W2Nb2C3 (#139); DFT (r2SCAN); elastic constant C33 549.5 GPa; elastic constant C44 135.1 GPa; Poisson's ratio (Hill average) 0.262; longitudinal speed of sound in a polycrystal 6.664 km/s; transverse speed of sound in a polycrystal 3.786 km/s; elastic Debye temperature 547.7 K
delta′-Al3Li; DFT (PBEsol); volume 16.0 Å³/atom
O3-NaScO2 (R-3m); DFT (PBEsol); lowest optical phonon at the zone centre (negative if imaginary) 167.0 cm⁻¹; mean lattice thermal conductivity at 300 K 11.68 W/(m K); lattice thermal conductivity across the c axis at 300 K 14.56 W/(m K); lattice thermal conductivity along the c axis at 300 K 5.931 W/(m K); mean lattice thermal conductivity at 300 K with a single isotope of each element 11.69 W/(m K)
B2 RuHf (#221); DFT (PBEsol); electron-phonon coupling constant λ 0.115; electrons' mean free path at 300 K 47.14 nm
CdPb3Te4 (#166); DFT (PBEsol); density 8.148 g/cm³; mean distance to the nearest neighbour 3.142 Å; lattice constant a 4.483 Å; lattice constant c 43.72 Å; mean distance from the Te site to its 6 nearest neighbours 3.167 Å
Sb3AlP4 (#115), in the In3AlP4 lattice; DFT (PBEsol); mean distance to the nearest neighbour 2.464 Å; mean distance from the Sb site to its 4 nearest neighbours 2.580 Å
AlBP2 (P-4m2); DFT (PBEsol); calculated band gap 0.51 eV
YCu (Pm-3m); DFT (PBEsol); volume 20.1 Å³/atom
AlScN2 (#115), (100)-plane biaxial strain: -0.75%; DFT (PBE); hole mass (harmonic mean over directions) 1.946 m_e; energy relative to the unstrained cell 1.413 meV/atom; mean in-plane stress, positive in tension -2.405 GPa
gamma-CuBr (#216), at 2 GPa; PBE+D3; calculated band gap 1.06 eV [experimental value: CuBr (cubic, F-43m) at ambient pressure: band gap 2.94 eV (300 K, direct)]
SnTi2 (#194); DFT (PBEsol); volume 17.7 Å³/atom [experimental value: volume 17.81 Å³/atom (diffraction)]
galena (PbS); DFT (PBEsol); mean lattice thermal conductivity at 300 K 2.102 W/(m K); mean lattice thermal conductivity at 300 K with a single isotope of each element 2.105 W/(m K) [experimental value: thermal conductivity 2.3 W/(m K) (galena)]